First-principles data

formula & space group & system & theory & remark & result & lab value \\
\hline
InTaO4 & C2/m & - & DFT-PBEsol & without LO-TO splitting & highest Γ-point phonon frequency 944 cm-1 & InTaO4 (P2/c): highest zone-centre phonon 829 cm⁻¹ (powder, Raman scattering) \\
SrRh$_{2}$As$_{2}$ & P3$_{2}$21, #154 & - & HLE17 & - & calculated band gap E$_{g}$ 0.0 eV & - \\
TiTaAgAl & Pmmm, #47 & - & rMS-RPBEl & - & D(E) averaged from about 0.2 eV below to about 0.2 eV above E$_{F}$ 0.827 states/eV per atom; average Fermi velocity 3.715 10⁵ m/s & - \\
SrAg$_{2}$SiS$_{4}$ & I222, #23 & lattice parameters set to BaAg$_{2}$SiS$_{4}$ values & DFT-r2SCAN & - & static ε$_{r}$ 16 & - \\